First-principles data

Within r²SCAN, Mg3TcN4 (space group Pmn21) is found to have an energy of formation of -0.7 eV per atom.

lithium sulfide (space group No. 225) was studied in HSE06+D3, where its energy of formation equals -1.6 eV per atom. In the lab, it shows a formation enthalpy of -441.4 kJ/mol (298 K).